- V3Ru3Os2CuGe [R3m]: r2SCAN meta-GGA mass per unit volume 12.17 g/cc, signed distance to the hull of all other phases (positive above) 63 meV atom⁻¹, cohesion energy 5.95 eV per atom, DOS(E_F) 0.15 per eV per atom
- PbTiO3 (lead(II) titanate) [P6_3mc]: r²SCANh (remark: without LO-TO splitting) maximum zone-center phonon frequency (no LO-TO splitting) 834 cm^-1 [experiment: PbTiO3 (tetragonal perovskite, P4mm): highest zone-centre phonon = 626.8 cm⁻¹ (ceramic, 300 K, unpolarised Raman)]
- CoSbS (cobalt sulfoantimonide) [P2_13]: r²SCAN+rVV10 E_f -0.39 eV per atom
- SnZnTl2Te4 [I-42m], temperature: 300: r²SCAN+rVV10 lattice thermal conductivity κ_L in the c direction at 300 K from the phonon BTE with the r2SCAN functional 0.75 W/m·K
- Ca2Mg2Cu6Zn9 [R-3m]: r2SCAN meta-GGA E_f -0.18 eV per atom
- NiV2O6 [P-1]: r²SCAN+U E_f -2.11 eV per atom
- Ga8Ni9Mg2 [R-3m]: GGA-PBEsol ρ(300 K) 9.7 μΩ-cm
- Zr5Sc4 [R-3m]: r2SCAN meta-GGA E_f 0.02 eV per atom
- CuTiF6 [P21/c]: r²SCAN+U+rVV10 E_f -2.86 eV per atom
- Na6Cu3ZrTi2O12 [C2/m]: r2SCAN meta-GGA largest local moment 0.65 μ_B, spontaneous magnetization 0.00 T, energy gain of the FM state over the most stable alternative spin configuration -2 meV per magnetic atom
- BaCu2Ge2O7 [Pnma]: r²SCAN+U mass per unit volume 5.19 g/cc, signed distance to the hull of all other phases (positive above) -7 meV atom⁻¹
- K2Li2Cu3Ge2C6 [P-3m1]: GGA-PBEsol elastic shear modulus 39 GPa, elastic modulus 99 GPa
- Zn3BaO4 [Cmc2_1]: r2SCAN meta-GGA mass per unit volume 6.12 g/cc, signed distance to the hull of all other phases (positive above) 34 meV atom⁻¹, cohesion energy 4.14 eV per atom
- AlGe2As [I-42d], (100) slab: r2SCAN meta-GGA IP 4.83 eV
- AgO (argentic oxide) [P4_2/m], (120) slab: r2SCAN meta-GGA surface formation energy 0.71 J m⁻²
- Si2B [I4_1/amd], spin-orbit: if heavy: anisotropic Eliashberg theory in r²SCAN anisotropic Eliashberg Tc with the r2SCAN functional (incl. SOC correction, if any) 0.8 K